Calculated properties

[rev-vdW-DF2] Sc2Ge2Te5 [P-3m1, No. 164]: lattice constant a = 4.169 Å, lattice constant c = 17.06 Å, density = 5.646 g/cm³, mean distance to the nearest neighbour = 2.917 Å, shortest distance from Te to its first shell of neighbours = 2.843 Å, longest distance from Te to its first shell of neighbours = 3.064 Å
[DFT-PBEsol] HfZr3N4 [C2/m, No. 12], uniaxial strain ε = +1.2% along [100]: lattice constant a = 13.98 Å, lattice constant b = 3.243 Å, lattice constant c = 10.60 Å, density = 8.974 g/cm³, mean distance to the nearest neighbour = 2.252 Å, shortest distance from Hf to its first shell of neighbours = 2.231 Å
[rev-vdW-DF2] ScB2N3 [P-6m2, No. 187]: formation energy = 0.18 eV/atom
[PBE+D3(BJ)] WSTe [R3m], at 1 GPa: static dielectric constant = 16.3
[PET-OMat-S (machine-learned potential)] GeSi3 [C2/m, No. 12] (remark: without LO-TO splitting): highest zone-center phonon frequency = 493 cm-1; vs measured: Si0.75Ge0.25 (diamond-type random alloy, Fd-3m): highest zone-centre phonon 502 cm⁻¹ (film, 300 K, Raman scattering)
[DFT-PBE] Cs2LiLuCl6 [R-3m], +2.4% uniaxial strain along [11-20]: mean electron effective mass = 1.25 m_e
[DFT-PBE] Sb2PAs [R3m, No. 160]: density = 5.050 g/cm³, mean distance to the nearest neighbour = 2.647 Å, lattice constant a = 4.895 Å, lattice constant c = 16.61 Å, mean distance from the Sb site to its 4 nearest neighbours = 2.784 Å
[DFT (LDA)] iodine trifluoride [Cmc21, No. 36] (remark: doubtful): mean electron effective mass = 2.18 m_e
[SevenNet-0 (machine-learned potential)] BaLaTi2O6 [Fm-3m, No. 225]: volume = 12.7 Å³/atom
[SevenNet-0 (machine-learned potential)] L12 Pt3Ga: lowest optical phonon at the zone centre (negative if imaginary) = 52.01 cm⁻¹
[optB88-vdW] aluminum phosphide [F-43m, No. 216], at the lattice parameters of AlAs: Poisson's ratio (Hill average) = 0.138, longitudinal speed of sound in a polycrystal = 7.232 km/s, transverse speed of sound in a polycrystal = 4.686 km/s, elastic Debye temperature = 534.1 K; vs measured: unstrained AlP (F-43m): Debye temperature 687 K (300 K)
[DFT-PBE] Mn2HgS3 [P3m1, No. 156]: net magnetic moment = 1.65 μB/atom
[PET-OMAD-S (machine-learned potential)] Pb2Zn2Se3Te [Pm]: formation energy = -0.46 eV/atom
[MACE-MPA-0 (machine-learned potential)] Co8CN [Fm-3m, No. 225]: lowest optical phonon at the zone centre (negative if imaginary) = 47.88 cm⁻¹
[DFT-PBEsol] Hf3SiO8 [Pmmm, No. 47]: formation energy = -3.08 eV/atom
[DFT-PBE] InAlNAs [Pmm2]: computed band gap = 0.00 eV